Computed values

## La3CuBeS6 (space group P63)
DFT-HSE06 results
calculated least direct gap: 2.41 eV

## CsAu4InS4 (space group P42/nmc)
r2SCAN+rVV10 results
calculated least direct gap: 2.10 eV

## BaGa2Te4 (space group P4/nbm)
DFT-HSE06 results
calculated least direct gap: 1.15 eV

## seligmannite (PbCuAsS3)
DFT-HSE06 results
calculated least direct gap: 1.68 eV
measured: band gap 1.33 eV (295 K)

## ordered Ga0.25Al0.75Sb (space group P-43m)
DFT-HSE06 results
calculated least direct gap: 1.34 eV

## SrHF (space group P4/nmm)
DFT-HSE06 results
calculated least direct gap: 3.99 eV

## KAuO2 (space group Pmmm)
DFT-HSE06 results
calculated least direct gap: 3.41 eV

## LaNiF7 (space group P21)
r2SCAN+U results
calculated least direct gap: 2.49 eV

## ThNF (space group R-3m)
DFT-HSE06 results
calculated least direct gap: 3.27 eV

## CsAlSiO4 (space group F-43m)
DFT-HSE06 results
calculated least direct gap: 6.54 eV

## NaAlGe3O8 (space group P1)
DFT-r2SCAN results
calculated least direct gap: 3.77 eV

## Cd2Br3 (space group P-3m1)
r2SCAN+rVV10 results
calculated least direct gap: 0.97 eV

## CuNbO3 (space group C2/m)
DFT-HSE06 results
calculated least direct gap: 2.25 eV
measured: smallest direct gap 2.09 eV (powder, diffuse reflectance)

## Sr2Sn (space group Pnma)
DFT-HSE06 results
calculated least direct gap: 0.59 eV

## ErSeI (space group Pmmn)
DFT-HSE06 results
remark: 4f levels left out
calculated least direct gap: 2.94 eV

## HgSeSO7 (space group Pc)
HSE06+D3 results
calculated least direct gap: 3.61 eV
density: 4.93 g/cm³